First-principles data

Cs$_5$HBr$_3$F (space group Cm) | HSE06 | volume 42.2 Å³/atom
NiSnF$_6$ (space group R-3), under 10 GPa pressure | PBEsol+U | volume 10.9 Å³/atom; vs experimental value: NiSnF6 (R-3) at ambient pressure: volume = 13.18 Å³/atom (diffraction)
ZrSi$_2$ (space group P6/mmm) | MACE-MPA-0 (machine-learned potential) | volume 16.9 Å³/atom; vs experimental value: ZrSi2 (Cmcm): volume = 16.71 Å³/atom (diffraction)
CaNiCuSi (space group P-6m2) | PBEsol | volume 16.9 Å³/atom
InBiOTe (space group Cmme), under 1.5 GPa pressure | MACE-MPA-0 (machine-learned potential) | volume 24.2 Å³/atom
TiRhCuGa (space group F-43m) | MACE-MPA-0 (machine-learned potential) | volume 14.2 Å³/atom
In$_2$BSb$_3$ (space group P3m1) | HSE12 | volume 29.0 Å³/atom
geikielite (MgTiO$_3$) (space group R-3), biaxial ε$_∥$ = +1%, (11-20) plane | BEEF-vdW | volume 10.7 Å³/atom; vs experimental value: unstrained MgTiO3 (R-3): volume = 10.25 Å³/atom (diffraction)